Simulation summary

| compound | space group | functional | cell volume per atom [Å3/atom] | observed |
|---|---|---|---|---|
| orthorhombic Sc2Pd5Ag | Pbam | r2SCAN meta-GGA | 15.9 | - |
| cubic VOs | Pm-3m | r2SCAN meta-GGA | 13.6 | - |
| monoclinic Co19Si8B4 | C2 | r2SCAN meta-GGA | 9.9 | - |
| orthorhombic Ag2MnSnS4 | Pmn2_1 | r2SCAN meta-GGA | 23.6 | - |
| monoclinic Al4SnO8 | C2/m | HSE06 hybrid DFT | 10.5 | - |
| tetragonal Ga4SnSb2Te | I-42m | HSE06 hybrid DFT | 29.5 | - |
| triclinic Na3Si3N5 | P-1 | r2SCAN meta-GGA | 11.8 | - |
| tetragonal BaTi2Nb2O6 | P4/mmm | r2SCAN meta-GGA | 12.6 | - |
| trigonal Ho3N2Se | P-3m1 | r2SCAN meta-GGA | 16.9 | - |
| BaMg4Pd | Pmma | r2SCAN meta-GGA | 26.4 | - |
| Sb4S3 | Pnma | r2SCAN meta-GGA | 33.6 | - |
| vysotskite (PdS) | P42/m | r2SCAN meta-GGA | 17.4 | volume 17.07 Å³/atom (diffraction) |